When Sr₂PbO₃ in Immm is calculated with MACE-MPA-0 (machine-learned potential) (remark: without LO-TO splitting), the maximum zone-center phonon frequency (no LO-TO splitting) is 502 cm^-1.
When KI in Pm-3m is calculated with SCAN, the electron effective mass is 0.30 mₑ. Measurements on KI (rock salt, Fm-3m) find an electron mass of 0.54 m_e (polaron mass).
We ran PBE on L12 MgAg3 in Pm-3m (-2.4% biaxial strain in the (001) plane) (remark: doubtful) and found that its strain-induced change in total energy is 4.242 meV per atom.
When B₂AlP₂Sb in P3m1 is calculated with LDA, the bulk modulus B_0 is 112 GPa.
When CsK₃F₄ in Pm-3m is calculated with PBE+D3(BJ), the mixing enthalpy with respect to Fm-3m CsF and Fm-3m KF is 55.44 meV per atom.
We ran r2SCAN on TiH2 in P42/mnm and found that its D_calc is 3.384 g/cc, its ⟨d_NN⟩ is 1.816 Å, its a-axis length is 4.023 Å, its c-axis length is 3.025 Å and its shortest Ti nearest-neighbor distance is 1.816 Å. Measurements on TiH2 (phase not stated) find a density of 3.9 g/cm³ (285 K).
When D022 TaAl₃ (-2.4% (110) biaxial strain) is calculated with PET-OMAD-S (machine-learned potential), the volume is 15.0 Å^3/atom. In experiments on unstrained TaAl3 (I4/mmm), the volume is 15.75 Å³/atom (293 K, diffraction).
When B1 CaSe is calculated with HSE06@PBE, the theoretical electronic band gap is 3.07 eV. Experimentally, it has a band gap of 3.85 eV (NaCl type, single crystal, 2 K, indirect, X conduction band to Gamma valence band).